Q: What does r2SCAN+rVV10 give for an atomically thin sheet of 3R-tantalum diselenide (4 layers)?
A: The calculated band gap Eg is 0.00 eV.
As measured, bulk TaSe2 (R3m) has a band gap of 0 eV (a metal, no gap).

Q: What does rev-vdW-DF2 give for antimonselite (antimony(III) selenide)?
A: The calculated band gap Eg is 0.78 eV.
As measured, Sb2Se3 (Pnma) has a band gap of 1.2 eV (300 K).

Q: What does AM05 give for the (100) face of Sc₃InN₄ (space group #139) (4.5 Å film)?
A: The calculated band gap Eg is 1.44 eV.

Task: estimate the rVV10 result for an atomically thin sheet of 3R-molybdenum ditelluride (space group #160) (1 layer).
Answer: calculated band gap Eg 1.03 eV
In experiments on MoTe2 (P63/mmc), the optical gap is 1.1 eV (nanostructure, 1 layer, absorption spectrum).

Q: What does DFT-HSE06 give for the (100) face of YScN₂ (space group #129) (8.4 Å film)?
A: The calculated band gap Eg is 0.78 eV.

Task: estimate the GLLB-SC result for the (001) face of GeSi₃ (space group #10) (13.5 Å film, hydrogen-capped).
Answer: calculated band gap Eg 1.19 eV

Q: What does PBE0@PBE give for the (0001) face of corundum-type indium sesquioxide (4.9 Å film)?
A: The calculated band gap Eg is 3.40 eV.
In experiments on bulk In2O3 (corundum (α), R-3c), the optical gap is 3.7 eV.

Q: What does RPBE give for t-hafnium dioxide?
A: The calculated band gap Eg is 4.67 eV.
Experiment gives HfO2 (monoclinic, P21/c) a band gap of 5.7 eV.

Task: estimate the HSE06@PBE result for MoSeTe (space group #186).
Answer: calculated band gap Eg 1.05 eV

Q: What does DFT (LDA) give for the (0001) face of alpha-rhodium sesquioxide (6.9 Å film)?
A: The calculated band gap Eg is 0.23 eV.
Experimentally, bulk Rh2O3 (I, R-3c) has a band gap of 1.4 eV.

Task: estimate the HSE06@PBE result for the (001) surface of Pb2P2S7 (space group C2) (14.6 Å film).
Answer: calculated band gap Eg 2.56 eV

Q: What does DFT-r2SCAN give for the (001) face of tetragonal scheelite bismuth orthovanadate (5.8 Å film)?
A: The calculated band gap Eg is 2.98 eV.

Q: What does DFT-PBEsol give for the (101̄0) face of TiCoSi (space group #189) (10.3 Å film)?
A: The calculated band gap Eg is 0.00 eV.

Q: What does LDA (VWN) give for an atomically thin sheet of boron nitride (space group #42) (2 layers)?
A: The calculated band gap Eg is 3.95 eV.
Measurements on BN (hexagonal, P63/mmc) find a band gap of 5.9 eV (monolayer, 298 K, approximate value).

Q: What does DFT-PBE give for the (110) surface of rock-salt LiCl (space group Fm-3m) (5.4 Å film)?
A: The calculated band gap Eg is 4.60 eV.
In experiments on bulk LiCl (Fm-3m), the band gap is 9.4 eV.

Q: What does DFT-PBE give for the (010) face of Nb₂AsP (space group #7) (9.6 Å film)?
A: The calculated band gap Eg is 0.00 eV.

Task: estimate the rVV10 result for sellaite (magnesium fluoride).
Answer: calculated band gap Eg 6.74 eV
Experiment gives it a band gap of 12.4 eV (reflectance).

Task: estimate the LAK result for the (110) face of cubic cadmium telluride (11.7 Å film).
Answer: calculated band gap Eg 1.70 eV
Experiment gives bulk CdTe (zincblende, F-43m) a band gap of 1.49 eV (298 K, direct).

Q: What does HSE06@PBE give for the (100) face of zirconium germanate (space group #119) (3.9 Å film)?
A: The calculated band gap Eg is 4.86 eV.

Q: What does DFT-PBEsol give for Zr₃TiO₈ (space group #121)?
A: The calculated band gap Eg is 3.43 eV.

Task: estimate the GLLB-SC result for tetragonal barium titanium oxide (space group #99).
Answer: calculated band gap Eg 3.82 eV
Measurements on it find a band gap of 3.3 eV (n-type).

Q: What does DFT-PBEsol give for the (100) face of NiCu₆ (space group #12) (12.6 Å film)?
A: The calculated band gap Eg is 0.00 eV.

Q: What does DFT-PBE give for cubic double perovskite Ba₂CaMoO₆?
A: The calculated band gap Eg is 2.11 eV.

Task: estimate the WC result for an atomically thin sheet of HgZnCl₄.
Answer: calculated band gap Eg 2.54 eV